rutile titanium dioxide ((001)-plane biaxial strain: -1%) was studied in PET-MAD-S 1.6 (machine-learned potential), where its volume per atom equals 10 Å^3/atom. When unstrained TiO2 (P42/mnm) is measured, the volume is 10.41 Å³/atom (diffraction).
Within HSE06 hybrid DFT, magnesium carbonate (MgCO3) (space group R-3c, no. 167) (cell parameters taken from MgSiO3) is found to have a calculated min. direct gap of 7.384 eV.
AuCo4InS8 (space group F-43m) (at 4 GPa) was studied in PW91, where its volume per atom equals 16 Å^3/atom.
SrHg (space group Pm-3m, no. 221) was studied in r2SCAN meta-GGA, where its DOS near E_F (about ±0.2 eV) equals 0.621 states/eV per atom and its ⟨v_F⟩ equals 6.761 10⁵ m/s.
BeZnS2 (space group P3m1, no. 156) (under biaxial strain of +3% in the (0001) plane, other dimensions fixed) was studied in GW (G0W0 from PBE), where its calculated min. direct gap equals 4.250 eV.
WMoSe2Te2 (space group P-6m2, no. 187) (under biaxial strain of +1% in the (0001) plane, other dimensions fixed) was studied in LDA (VWN), where its calculated min. direct gap equals 0.331 eV.
Within GGA-PBEsol, MnFePtPd (space group Pmmm) (at 5 GPa) is found to have an a-axis lattice constant of 3.643 angstrom, a length of lattice vector b of 3.797 angstrom, a unit-cell edge length c of 3.812 angstrom, a density of 12.98 g/cm3, a mean distance to the closest neighbouring atom of 2.631 angstrom and a d_min(Fe–first shell) of 2.631 angstrom.
Within SevenNet-l3i5 (machine-learned potential), PbVO2Se (space group P4/mmm, no. 123) is found to have a volume per atom of 16 Å^3/atom.